* wurtzite magnesium telluride, uniaxial [112̄0] strain of -3%: PET-MAD-S 1.6 (machine-learned potential) mean atomic volume 33.4 A^3/atom [expt.: unstrained MgTe (P63mc): volume 32.42 Å³/atom (diffraction)]
* Cu3 Hf1 Se4 (P4̄3m): HSE06 formation energy from the elements -0.63 eV/atom
* Al3 Cu1 Ti2 (R3̄m), +1.5% biaxial strain parallel to (112̄0): EAM (force field) (remark: doubtful: it relaxed to a cell whose proportions differ from the given one's by over 8%) E(ε) − E(0) 1.903 meV per atom, average in-plane stress (tensile positive) 1.271 GPa
* In1 Sb1 Se1 Te2 (C2/m), uniaxial [010] strain of +1%: optB88-vdW mean atomic volume 32.0 A^3/atom
* La1 Pt2 Sb2 Sr1 (P3̄m1): HSE06 mean density of states in a window of roughly ±0.2 eV centred on E_F 0.259 states/eV per atom
* ordered Mo₀.₇₅W₀.₂₅O₃ (Cm), -2.4% biaxial strain parallel to (001): r2SCAN+SOC calculated E_g 1.03 eV
* Ge1 O8 Zr3 (I4̄2m), -1% biaxial strain parallel to (110): PBEsol E(ε) − E(0) 2.441 meV per atom, average in-plane stress (tensile positive) -3.644 GPa
* NbWTiC3 (Cm): r2SCAN mean density of states in a window of roughly ±0.2 eV centred on E_F 0.586 states/eV per atom, direction-averaged Drude plasma frequency 2.974 eV, ρ × λ (directional average) 13.88 10⁻¹⁶ Ω m²
* Cu1 Hg2 In1 S4 (Cm): r2SCAN isotropic shear modulus μ (Hill approximation) 19.32 GPa, E_Hill 52.44 GPa, Poisson's ratio ν_H in the Hill approximation 0.357, isotropic aggregate V_P 3.729 km/s, speed of sound (shear waves, polycrystal) 1.759 km/s, Debye temperature from elastic constants 205.7 K
* Mg3 O1 Sn1 (Pm3̄m): r2SCAN mass per unit volume 4.203 g/cm^3, avg. NN distance r_NN 2.353 angstrom, cell length a 4.345 angstrom, avg. NN distance at the Sn site (12 neighbors) 3.072 angstrom
* As5 B2 Ga3 (I4̄m2): DD-r2SCANH calculated E_g 0.91 eV
* NaLi2MoF6 (R-3), -1.5% uniaxial strain along [0001]: r2SCAN lowest q = 0 optical phonon frequency ν_opt (minus sign if imaginary) 117.1 cm⁻¹